Simulation summary

Crystal  Symmetry  System  expt.  Functional  Remark  Ionization energy [eV]
cubic dicopper oxide(111)  Pn-3m, No. 224  7.3 Å film  ionisation energy = 5.78 eV ((111) face, 90 K, 6 eV laser photoemission)  GGA-PBE  -  4.88
hexagonal boron nitride  P-6m2, No. 187  nanosheet, 2 layers  -  rev-vdW-DF2  doubtful  6.04
rhombohedral Bi  R-3m  (11-20) surface, 6.9 Å film  -  GGA-PBE  -  4.45
rhombohedral ZnSiCS(11-20)  R3m, No. 160  9.9 Å film  -  GGA-PBEsol  -  5.02
wurtzite Si0.5Ge0.5(11-20)  P63mc, No. 186  5.9 Å film, hydrogen-capped  -  GGA-PBEsol  -  5.08
CdZnTe2  P3m1  (11-20) surface, 6.8 Å film  -  GGA-PBE  -  5.48
monoclinic BiSbSe3  C2/m, No. 12  nanosheet, 2 layers  -  PBE+D3(BJ)  -  5.38
orthorhombic CsYHgSe3(110)  Cmcm, No. 63  8.1 Å film  -  HSE06@PBE  -  5.77
monoclinic HfVO4(001)  P21, No. 4  9.9 Å film  -  vdW-DF-cx  -  2.64
aluminum antimonide  -  thin (110)-oriented layer, about 9 Å thick, with P for the outermost Sb  -  SCAN  -  5.27
beta-gallia(100)  C2/m, No. 12  17.9 Å film  -  GGA-PBEsol  -  7.07
monoclinic ordered GeS0.5Te0.5(010)  Cm, No. 8  6.0 Å film  -  GGA-PBE  -  5.01